SevenNet-l3i5+D3(BJ) (machine-learned potential) gives rhombohedral Bi2STe2 (space group R3m) a volume of 30.1 Å³/atom. Experiment gives Bi2STe2 (R-3m) a volume of 32.29 Å³/atom (diffraction). LDA gives monoclinic Sb2In2Se3Te3 (space group Pm) (remark: doubtful: it relaxed to a cell whose proportions differ from the given one's by over 8%) a volume of 29.7 Å³/atom.